| formula | space group | system | functional | remark | result | experiment |
|---|---|---|---|---|---|---|
| beta-MoGe<sub>2</sub> | No. 139 | - | PBEsol | doubtful: it includes the strain energy of another functional's geometry | formation enthalpy -0.23 eV atom⁻¹ | - |
| ordered Sn<sub>0.875</sub>Ge<sub>0.125</sub> | No. 215 | - | PBE | - | mean atomic volume 35.1 Å³ per atom | - |
| CdHgSTe | P3m1 | neutral Cd vacancy, under +0.8% of biaxial strain in the (0001) plane (on the ordered crystal's own axes), 36-atom cell | PBEsol | doubtful | total spin magnetic moment of the cell 0.208 Bohr magnetons; maximum site-projected spin moment 0.026 Bohr magnetons | - |
| 3C-AlN | - | (110) slab, 10.8 Å film | PBEsol+D3(BJ) | doubtful: it includes the strain energy of another functional's geometry | surface energy per unit area 2.86 J/m² | - |
| ordered Ga<sub>0.5</sub>Al<sub>0.5</sub>Sb | No. 115 | Bi-for-Sb substitution, 1 in 16 | RPBE | doubtful: it includes the strain energy of another functional's geometry | energy of substitution 0.48 eV | - |
| Sn<sub>2</sub>AgLi<sub>2</sub> | - | slab cut parallel to the (001) plane, about 10 Å thick (on the ordered crystal's own axes), with Na for the outermost Li | PBEsol | doubtful | electronic DOS in a window of about ±0.2 eV centered on the Fermi energy 0.510 states/eV per atom | - |
| CuPt-ordered GaAs<sub>0.5</sub>Sb<sub>0.5</sub> | No. 160 | neutral As-on-Sb antisite, 28-atom cell | PBEsol | doubtful | electronic DOS in a window of about ±0.4 eV centered on the Fermi energy 0.033 states/eV per atom | - |
| VNbN<sub>2</sub> | No. 174 | neutral vacant Nb site (site 1 of 3), 36-atom cell, from the pure elements | PBEsol | - | defect formation enthalpy ΔH<sub>f</sub> 2.87 eV | - |
| Al<sub>3</sub>Cu | No. 123 | neutral Al-on-Cu antisite, 32-atom cell, Cu-rich | PBE | - | defect formation enthalpy ΔH<sub>f</sub> 0.71 eV | - |
| ordered Cd<sub>0.5</sub>Zn<sub>0.5</sub>S<sub>0.5</sub>Se<sub>0.5</sub> | No. 156 | - | LDA | - | computed largest energy gap near the Fermi level 0.460 eV; computed HOMO-LUMO gap 0.460 eV | Cd0.5Zn0.5S0.5Se0.5 (wurtzite, P63mc): band gap 2.43 eV (film, 300 K, optical transmission) |
| ordered MoSi<sub>0.5</sub>Ge<sub>0.5</sub> | No. 4 | (100) slab, 14.8 Å film | PET-OMat-S (machine-learned potential) | - | surface energy per unit area 1.75 J/m² | - |
| Cd<sub>6</sub>Te<sub>2</sub>S<sub>3</sub>Se | No. 8 | - | Stillinger-Weber (force field) | - | bulk modulus 52 GPa | - |